Computed values

With HSE03+SOC, we obtain for HfTiZnGa (space group I-4m2) a calculated band gap of 0.00 eV.
With r2SCAN+rVV10, we obtain for MnS$_2$ (space group R-3m, #166) a softest optical mode frequency at q = 0 (negative if unstable) of 262.9 1/cm.
Calculations on TaNb$_2$ (space group Cmcm, #63) with DFT (PBEsol) yield a Debye temperature from elastic constants of 260.4 K.
Calculations on Pt$_2$Pd$_2$Hg (space group Immm, #71) with DFT (PBEsol) yield a density of states within about 0.2 eV of the Fermi energy of 1.189 states/eV per atom, a modulus of rigidity (Hill average) of 51.10 GPa, an isotropic Young's modulus in the Voigt–Reuss–Hill (VRH) scheme of 141.7 GPa, a Voigt-Reuss-Hill Poisson ratio ν$_{VRH}$ of 0.387, a polycrystalline P-wave velocity of 4.028 km/s and a transverse sound velocity v$_t$ of the polycrystalline aggregate of 1.732 km/s.
Calculations on Pd$_2$PtSn (space group P4/mmm, #123) ((001) in-plane biaxial strain of -1.5%) with HSE06 hybrid DFT yield a softest optical mode frequency at q = 0 (negative if unstable) of 90.41 1/cm.
Calculations on ilmenite-type ZnGeO3 (space group R-3) with DFT-LDA yield an orientationally averaged electronic relative permittivity ε$_r$,∞ of 4.309, a long-wavelength refractive index n$_∞$ averaged over polarisation directions of 2.076 and a refractive index difference n$_e$ − n$_o$ of -0.033.
With SG4, we obtain for KGeAs (space group R3m) a calculated E$_g$ (direct) of 0.542 eV.
Calculations on InScGaB2N5 (space group Cm) with DFT (PBEsol) (remark: without LO-TO splitting) yield a highest Γ-point phonon frequency of 976 1/cm.
With r2SCAN meta-GGA, we obtain for Mg$_2$Zn$_3$Se$_5$ (space group I-4m2, #119) a volume per atom of 24.1 Å³ per atom.
In the lab, unstrained Ni3Sn (P63/mmc) shows a band gap of 0 eV (metallic, no gap). Calculations on Ni$_3$Sn (space group P6$_3$/mmc, #194) ([1-100] axis strained uniaxially by -2.4%) with r2SCAN meta-GGA yield a calculated band gap of 0.00 eV.
Calculations on Sn$_3$Si$_5$GeC$_3$ (space group Cm, #8) ((001) in-plane biaxial strain of -3%) with r2SCAN meta-GGA yield a volume per atom of 17.4 Å³ per atom.
Measurements on ZnO (P63mc) find a band gap of 3.3 eV (298 K). Calculations on ZnO with DD-r2SCANH yield a calculated band gap of 3.35 eV.
With HSE06 hybrid DFT, we obtain for Eu$_2$O$_2$Se (space group P-3m1, #164) ([11-20] axis strained uniaxially by -3%) a largest single-site spin moment (m$_{max}$) of 5.968 Bohr magnetons, a strain energy of 7.612 meV per atom and a uniaxial stress (tension positive) of -4.527 GPa.
Calculations on ZrNbWN3 (space group P-3m1) with SevenNet-l3i5 (machine-learned potential) yield a C44 of 91.03 GPa, a Voigt-Reuss-Hill Poisson ratio ν$_{VRH}$ of 0.351, a polycrystalline P-wave velocity of 6.349 km/s, a transverse sound velocity v$_t$ of the polycrystalline aggregate of 3.045 km/s and a Debye temperature from elastic constants of 458.3 K.
Calculations on Ta$_3$Nb$_4$ (space group I4/mmm, #139) ((001) in-plane biaxial strain of -0.8%) with DFT (PBEsol) yield a volume per atom of 17.5 Å³ per atom.
With HSEsol, we obtain for In$_4$AlPAs$_4$ (space group Imm2, #44) (ε = +3% along [100], all other strain components zero) a calculated E$_g$ (direct) of 0.757 eV, a strain energy of 8.545 meV per atom and a uniaxial stress (tension positive) of 3.420 GPa.
With HSE06 hybrid DFT, we obtain for WZrSi2 (space group Imm2) (remark: without LO-TO splitting) a highest Γ-point phonon frequency of 446 1/cm.
With r2SCAN meta-GGA, we obtain for BaCa2S3 (space group P-3m1) a calculated E$_g$ (direct) of 3.022 eV.
With PET-OMat-S (machine-learned potential), we obtain for TaWRu4 (space group Cmmm) (remark: without LO-TO splitting) a highest Γ-point phonon frequency of 256 1/cm.
Calculations on MoIr$_2$CuAl$_4$ (space group P4mm, #99) with vdW-DF-C09 (remark: doubtful: it includes the strain energy of another functional's geometry) yield an enthalpy of formation of -0.48 eV/atom.
With PET-OMAD-S (machine-learned potential), we obtain for CuHgTlTe3 (space group Cm) (remark: without LO-TO splitting) a highest Γ-point phonon frequency of 181 1/cm.
With MACE-MPA-0 (machine-learned potential), we obtain for BaMgTe$_2$ (space group R3m, #160) an enthalpy of formation of -1.23 eV/atom.
Calculations on ScMoB$_2$ (space group Amm2, #38) with DFT (PBEsol) yield a calculated band gap of 0.00 eV.
With PET-OMat-S (machine-learned potential), we obtain for LaZn$_3$Si (space group I4mm, #107) an enthalpy of formation of -0.47 eV/atom.
Calculations on PtRh$_3$ (space group Pm-3m, #221) with r2SCAN meta-GGA yield a volume per atom of 14.1 Å³ per atom.
When unstrained Mn3Ge (Pm-3m) is measured, the ordered moment is 0.87 μB (powder, for Mn, saturation magnetisation per Mn). With HSE06 hybrid DFT, we obtain for L12 Mn$_3$Ge (space group Pm-3m, #221) ((001) in-plane biaxial strain of +2%) a density of states within about 0.2 eV of the Fermi energy of 0.570 states/eV per atom, a spin polarisation near the Fermi level of -53.10 % and a largest single-site spin moment (m$_{max}$) of 4.366 Bohr magnetons.
Calculations on IrCo3Si4 (space group R3) with vdW-DF (remark: doubtful: it includes the strain energy of another functional's geometry) yield an enthalpy of formation of -0.32 eV/atom.
With DFT (PBEsol), we obtain for KSrSb (space group P4/nmm, #129) a volume per atom of 42.8 Å³ per atom.
Calculations on HfTaSi (space group Ima2) with DFT (PBEsol) yield a calculated band gap of 0.00 eV.
Calculations on ZrPt$_2$ (space group Immm, #71) with r2SCAN meta-GGA yield an enthalpy of formation of -1.09 eV/atom.
When CdTe (P63mc) is measured, the band gap is 1.47 eV (film, UV-Vis absorption). Calculations on wurtzite CdTe (space group P63mc) with B1WC yield a calculated band gap of 1.64 eV.
Calculations on HfZr$_5$N$_6$ (space group P-6m2, #187) with DFT (PBEsol) (remark: without LO-TO splitting) yield a highest Γ-point phonon frequency of 647 1/cm.